Simulation summary

CuAl₇ (C2/m, No. 12) by r²SCAN -> V/N 15.3 Å^3/atom
SrCo₂As₂ (I4/mmm, No. 139) by MACE-MPA-0 (machine-learned potential) -> V/N 18.4 Å^3/atom
CdHgZnTe₃ (P3m1, No. 156), -1.2% biaxial strain in the (0001) plane by PET-MAD-S 1.6 (machine-learned potential) -> V/N 32.5 Å^3/atom
Ge3SiO8 (R-3), +0.8% uniaxial strain along [1-100] by MACE-MPA-0 (machine-learned potential) -> V/N 8.7 Å^3/atom
HfZr₃S₈ (P4̄3m, No. 215) by SevenNet-l3i5 (machine-learned potential) -> V/N 21.0 Å^3/atom
TaMoC₂ (P4/mmm, No. 123) by r²SCAN -> V/N 10.8 Å^3/atom
TiO₂ (Fd3̄m, No. 227), -0.75% biaxial strain in the (110) plane by PBEsol -> V/N 24.1 Å^3/atom [measured: unstrained TiO2 (P42/mnm): volume 10.39 Å³/atom (diffraction)]
Ge₂SiN₄ (P2₁/m, No. 11) by MACE-MPA-0 (machine-learned potential) -> V/N 11.9 Å^3/atom
Zr₂Nb₃C₂N₃ (Cm, No. 8), +3% uniaxial strain along [100] by PBEsol -> V/N 11.5 Å^3/atom
orthorhombic WTe₂, -2.4% biaxial strain in the (001) plane by r2SCAN+D3(BJ) -> V/N 25.3 Å^3/atom
SiGe (Cm) by GFN1-xTB (tight binding) -> V/N 23.1 Å^3/atom
In₃Ga₂N₅ (Cm, No. 8), +1.5% uniaxial strain along [010] by GFN1-xTB (tight binding) -> V/N 15.4 Å^3/atom